First-principles data

DFT-HSE06 gives antimony at the tin position (next to 1 Ge, 1 Si and 2 Sn) in ordered Sn$_{0.375}$Ge$_{0.375}$Si$_{0.25}$ [Pm] (sublattice concentration 1/12) a calculated E$_{LUMO}$ − E$_{HOMO}$ of 0.000 eV.
DFT-HSE06 gives a neutral hafnium vacancy in ordered Hf$_{0.5}$Ti$_{1.5}$C [P-3m1] (36-atom cell, μ$_i$ = μ$_i$(pure element)) (remark: doubtful: it includes the strain energy of another functional's geometry) an E$_{form}$ of 4.9 eV.
SCAN gives IrZr$_6$Sb$_2$ [P-62m] (remark: doubtful: it includes the strain energy of another functional's geometry) a ΔH$_f$ of -0.8 eV/atom.
optB88-vdW gives SnCuPd$_4$ [C2/m] a DOS near E$_F$ (about ±0.4 eV) of 0.457 states/eV per atom.
DFT-HSE06 predicts that a (11-20)-oriented surface of AcKSeTe [R3m] (4.6 Å slab) has an EA of 2.1 eV.
HSE03 gives silicon at the oxygen position in scheelite-type MoCaO$_4$ (sublattice concentration 1/16) (remark: doubtful) a calculated largest energy gap near the Fermi level of 1.371 eV. Experiment gives undoped MoCaO4 (I41/a) a band gap of 4.76 eV (single crystal, optical absorption edge).
optB88-vdW predicts that a (001)-oriented surface of Zn$_4$Pd$_4$Ba$_3$ [I-43m] (7.9 Å slab) (remark: doubtful: it includes the strain energy of another functional's geometry) has an E$_{surf}$ of 0.9 J m⁻².
AM05 predicts that AlCo$_2$Ta$_2$ [P4/mbm] (remark: doubtful: it includes the strain energy of another functional's geometry) has a ΔH$_f$ of -0.3 eV/atom.
DFT-HSE06 predicts that germanium at the carbon position in AcCN$_2$F [P2$_1$/m] (sublattice concentration 1/6) has a calculated largest energy gap near the Fermi level of 3.581 eV and a calculated E$_{LUMO}$ − E$_{HOMO}$ of 3.581 eV.
HSEsol gives TaNb2Ge2 [P4/mbm] a calculated E$_g$ of 0.0 eV.
DFT-PBEsol predicts that SnPbCs$_2$GeTe$_4$ [Cm] has a ΔH$_f$ of -0.5 eV/atom.
DFT-r2SCAN gives a (010)-oriented surface of TiRb$_2$Br$_4$I$_2$ [C2/m] (7.5 Å slab) an E$_{surf}$ of 0.1 J m⁻².
PET-OMat-S (machine-learned potential) gives ScIrGa [P-62m] a frequency of the lowest Γ-point optical mode (negative values denote imaginary frequencies) of 74.25 cm^-1.
r2SCAN+rVV10 predicts that a neutral aluminum antisite on the silver site (14-fold site) in Al$_2$Zn$_3$Ag$_3$ [C2/m] (32-atom cell, μ$_i$ = μ$_i$(pure element)) has an E$_{form}$ of 0.4 eV.
DFT-r2SCAN predicts that molybdenum at the vanadium position (next to 4 Co, 6 Ga and 4 V) in Ga$_2$Co$_2$V$_3$ [R-3m] (sublattice concentration 1/12) (remark: doubtful) has a DOS near E$_F$ (about ±0.4 eV) of 0.585 states/eV per atom, a spin polarization around the Fermi energy of 22.92 %, a net spin magnetisation per cell of 9.797 μ_B and a largest local spin magnetic moment μ$_{spin}$ of 1.262 μ_B.
DFT-r2SCAN predicts that a (010)-oriented surface of AlCoNb [Pnma] (3.9 Å slab) has a DOS near E$_F$ (about ±0.2 eV) of 0.787 states/eV per atom.